L12 Pt₃Sn (Pm3̄m); r²SCAN; reflectivity R(λ = 589 nm): 62.47 %; real refractive index (589 nm): 4.826; imaginary part of the refractive index at 589 nm: 4.183; imaginary part of the refractive index at 193 nm: 2.077
CdAlGaS₂Te₂ (C2); HSE06@PBE; computed energy band gap: 1.97 eV
NbMoW2Ru4Co8 (I4mm), at 2.5 GPa; r²SCAN; cell volume per atom: 12.3 Å³ per atom
BeCu3O4 (P-43m); HSE03+SOC; D(E) averaged from about 0.2 eV below to about 0.2 eV above E_F: 0.415 states/eV per atom
Ba2CdS3 (P-3m1); r²SCAN (remark: doubtful); hole effective mass m_h* harmonically averaged over directions: 0.761 m_e
NbMoAl₆ (P4/mmm); HSE; computed energy band gap: 0.00 eV
Fe₃Al₂Ga (P3̄m1); DFT-LDA; softest optical mode frequency at q = 0 (negative if unstable): 160.2 cm⁻¹
ZnAl2B6 (P63/mmc); DFT-LDA (remark: doubtful: it includes the strain energy of another functional's geometry); total energy with respect to the P6/mmm configuration with 50% unlike-atom pairs: 4.797 meV per atom
HfSn₄S₄Se₆ (P3m1), +2% biaxial strain in the (0001) plane; HSE06+D3(BJ); computed energy band gap: 1.40 eV
SiC (carborundum) (I4̄); PET-OMAD-S (machine-learned potential); cell volume per atom: 10.7 Å³ per atom [lab value: SiC (R3m): volume = 10.35 Å³/atom (diffraction)]
HgCd₄S₃Se₂ (Imm2); PET-MAD-S 1.6 (machine-learned potential); softest optical mode frequency at q = 0 (negative if unstable): 25.59 cm⁻¹
BeHg₅S₄Te₂ (P3m1); r²SCAN; formation enthalpy: -0.24 eV atom⁻¹
YbCo₂Ga₂ (I4/mmm), -3% biaxial strain in the (001) plane; mBEEF; cell volume per atom: 15.3 Å³ per atom
HfScCu₂Si₂ (P2₁/m), +2.4% biaxial strain in the (100) plane; r²SCAN; unit-cell parameter a: 6.376 Å; b lattice parameter: 4.021 Å; lattice constant c: 7.374 Å; ρ_calc: 7.145 g/cm^3; avg. NN distance r_NN: 2.537 Å; shortest Cu nearest-neighbour distance: 2.410 Å
rock-salt InAs (Fm-3m), at 1 GPa; GGA-PBEsol; second-order elastic constant C44: 16.80 GPa; polycrystalline Poisson's ratio ν (Hill average): 0.329; v_L (polycrystal): 4.067 km s⁻¹; speed of sound (shear waves, polycrystal): 2.052 km s⁻¹; Debye temperature derived from elastic moduli: 243.4 K [lab value: InAs (F-43m) at ambient pressure: Poisson's ratio = 0.28 (polycrystal), longitudinal speed of sound = 4.2 km/s, transverse speed of sound = 2.35 km/s, Debye temperature = 249 K (bulk value)]
Fe₁₄CoGa (Cmmm); PET-OMat-S (machine-learned potential) (remark: without LO-TO splitting); highest phonon wavenumber at q = 0 (without LO–TO splitting): 322 cm⁻¹